{"compound": "Sn4Ni3Pt", "space_group": "R3m", "method": "PBE", "ρ [g/cm3]": 9.866, "average nearest-neighbor distance [angstrom]": 2.649, "cell parameter a [angstrom]": 8.146, "c-axis lattice parameter [angstrom]": 7.434, "average of the 13 shortest interatomic distances from the Pt site [angstrom]": 3.105}
{"compound": "tin monoxide", "space_group": "Pmn21", "system": "(010) biaxial strain, ε = -3%", "method": "r²SCAN+rVV10", "lowest zone-center optical phonon frequency (negative if imaginary) [cm⁻¹]": 102.7}
{"compound": "Ba2NF", "space_group": "P-3m1", "system": "+1.5% biaxial strain in the (0001) plane", "method": "GLLB-SC", "remark": "doubtful", "directionally averaged hole effective mass (harmonic mean) [m_e]": 3.513}
{"compound": "Na2MgCoF7", "space_group": "Imma", "method": "PBE+U", "magnetic moment [μB/atom]": 0.00}
{"compound": "Nb3ZrN4", "space_group": "R-3m", "method": "PET-MAD-S 1.6 (machine-learned potential)", "enthalpy of formation [eV per atom]": -1.33}
{"compound": "Ti2S3Se", "space_group": "P3m1", "system": "-2.4% biaxial strain in the (0001) plane", "method": "PBE+D3(BJ)", "density of states within about 0.2 eV of the Fermi energy [states/eV per atom]": 0.288, "elastic strain energy [meV/atom]": 11.47, "mean in-plane normal stress in the tension-positive convention [GPa]": -3.943}
{"compound": "NiPt2Fe6Mn", "space_group": "P4mm", "method": "PBEsol", "remark": "doubtful", "cell parameter a [angstrom]": 2.651, "c-axis lattice parameter [angstrom]": 16.90, "ρ [g/cm3]": 11.73, "average nearest-neighbor distance [angstrom]": 2.500}
{"compound": "Ti3Zr3C2N4", "space_group": "Cm", "system": "+2% strain applied along the [010] axis", "method": "r²SCAN", "cell parameter a [angstrom]": 16.30, "b lattice parameter [angstrom]": 3.218, "c-axis lattice parameter [angstrom]": 5.454, "ρ [g/cm3]": 6.125, "average nearest-neighbor distance [angstrom]": 2.184, "minimum first-shell coordination distance d_min of C [angstrom]": 2.175}
{"compound": "L11 CuPt", "space_group": "R-3m", "system": "(0001) biaxial strain, ε∥ = +2%, ε⊥ = 0", "method": "PBEsol", "calculated VBM–CBM gap [eV]": 0.00}
{"compound": "HfCdZnGeO6", "space_group": "R3", "method": "mBJ", "calculated smallest direct gap [eV]": 4.302}
{"compound": "Zn2GeP2I2", "space_group": "C2", "method": "PET-OMat-S+D3(BJ) (machine-learned potential)", "V/N [A^3/atom]": 26.1}
{"compound": "tin nitride", "space_group": "I-43d", "method": "PBEsol+D3", "elastic constant C44 [GPa]": 57.91}
{"compound": "GaIn2LuO6", "space_group": "R3", "method": "MACE-MPA-0 (machine-learned potential)", "V/N [A^3/atom]": 12.4}
{"compound": "Ba3ZrTi2O9", "space_group": "P4/mmm", "system": "+3% biaxial strain in the (100) plane", "method": "HSE03", "calculated VBM–CBM gap [eV]": 2.89}
{"compound": "LiLaVAs2", "space_group": "Pmmm", "system": "spins ferromagnetic", "method": "LDA", "V/N [A^3/atom]": 18.5}
{"compound": "2H delafossite copper aluminum oxide", "method": "PBEsol", "V/N [A^3/atom]": 9.9, "lab value": "volume 9.99 Å³/atom (diffraction)"}